First-principles data

Calculations on monoclinic In4(P2S6)3 (space group P21/c) (based on the r²SCAN-rVV10 crystal structure) with B3LYP (remark: it relaxed far from the starting structure) yield a calculated minimum direct energy gap of 2.90 eV.

Calculations on orthorhombic lithium gallate (LiGaO2) (space group Pna21) with PBEsol yield a formation energy from the elements of -2.1 eV/atom.

With PBE0, we obtain for hexagonal NbMn2 (space group P63/mmc) a cell volume per atom of 16 Å3/atom.

With optB88-vdW, we obtain for NaMgF3 (space group Pnma) a cell volume per atom of 11 Å3/atom. In the lab, it shows a volume of 11.18 Å³/atom (150 K, diffraction).